Computed values

With PBEsol, we obtain for the Mn-Ag compound MnAg₂ (#62) an atomic volume of 16 A^3/atom.
With MACE-MPA-0 (machine-learned potential), we obtain for Al₈Eu₂Ge₃Rh₂Si (#107) (at 8 GPa) an atomic volume of 17 A^3/atom.
With PBEsol, we obtain for BiHgPSr₂ (#11) an atomic volume of 32 A^3/atom.
With r2SCAN, we obtain for Cs2H2SSe (P-1) an atomic volume of 33 A^3/atom.
Calculations on C₁₆H₁₀ZnN₄O₂ (#2) (at 1 GPa) with HSE06+D3(BJ) (remark: doubtful: the cell isn't fully relaxed) yield an atomic volume of 9 A^3/atom.
With rev-vdW-DF2, we obtain for vanadium niobium oxide (VNbO₅) (#129) (+0.75% uniaxial strain along [100]) an atomic volume of 13 A^3/atom.
Calculations on sodium chromium sulfide (NaCrS₂) (#164) with r2SCAN yield an atomic volume of 18 A^3/atom. When NaCrS2 (R-3m) is measured, the volume is 17.77 Å³/atom (300 K, diffraction).
Calculations on cobalt platinum selenide (CoPtSe₄) (#1) with r²SCAN+rVV10 yield an atomic volume of 19 A^3/atom.
With HSE06, we obtain for Mg3Hg2Se5 (I-4m2) (+0.75% biaxial strain in the (001) plane) an atomic volume of 28 A^3/atom.
With vdW-DF2, we obtain for Al₂B₃N₃Sb₂ (#160) an atomic volume of 14 A^3/atom.
With HSE06, we obtain for KAlSe2 (I4/mcm) (-2.4% biaxial strain in the (001) plane) an atomic volume of 25 A^3/atom.
Calculations on CuHfN2 (I41/amd) with PBEsol yield an atomic volume of 11 A^3/atom.
With r2SCAN, we obtain for C₂Ge₃PbSi₁₄ (#6) (+2% biaxial strain in the (100) plane) an atomic volume of 20 A^3/atom.
With HSE06+D3, we obtain for GeILaZn (#166) (+1.2% biaxial strain in the (0001) plane) an atomic volume of 30 A^3/atom.
With SG4, we obtain for MgScRhPt (P-42m) an atomic volume of 16 A^3/atom.
Calculations on Sr2Pd3CuBi4 (P-4m2) (-1.6% uniaxial strain along [100]) with MACE-MPA-0 (machine-learned potential) yield an atomic volume of 26 A^3/atom.